DFT results

## C6H6CuN5 (Pmmn)
DFT-HSE06 results
calculated smallest direct gap: 4.81 eV
calculated energy gap including spin-orbit interaction: 4.80 eV

## NaAgNpSe3 (Cmcm)
DFT-HSE06 results
calculated smallest direct gap: 1.88 eV

## Y2SiAt2 (R-3m)
DFT-HSE06 results
calculated smallest direct gap: 0.94 eV
calculated energy gap including spin-orbit interaction: 0.07 eV
calculated min. direct gap (incl. SOC): 0.90 eV

## Y2O2S (Immm)
DFT-HSE06 results
calculated smallest direct gap: 4.48 eV
calculated energy gap including spin-orbit interaction: 4.13 eV
observed: Y2O2S (P-3m1): band gap = 4.6 eV

## ErGdH2Br4 (P-6m2)
DFT-HSE06 results
remark: 4f levels left out
calculated smallest direct gap: 4.58 eV

## Pm2CN2S2 (C2/m)
DFT-HSE06 results
remark: 4f levels left out
calculated smallest direct gap: 3.79 eV

## Na2RbCs3As2 (P3m1)
DFT-HSE06 results
calculated smallest direct gap: 0.91 eV
calculated energy gap including spin-orbit interaction: 0.85 eV

## V3CaO5 (P2_1/m)
DFT-HSE06 results
calculated smallest direct gap: 1.37 eV

## UCI (C2/m)
DFT-HSE06 results
calculated smallest direct gap: 0.39 eV

## Y2TlRbS4 (P-6m2)
DFT-HSE06 results
calculated smallest direct gap: 3.66 eV
calculated energy gap including spin-orbit interaction: 2.48 eV
calculated min. direct gap (incl. SOC): 3.58 eV

## BaCu2As2O8 (P2_1/c)
DFT-HSE06 results
calculated smallest direct gap: 4.15 eV

## Sc2O3 (R-3c)
DFT-HSE06 results
calculated smallest direct gap: 6.18 eV
calculated energy gap including spin-orbit interaction: 6.03 eV
observed: Sc2O3 (cubic, Ia-3): band gap = 6.0 eV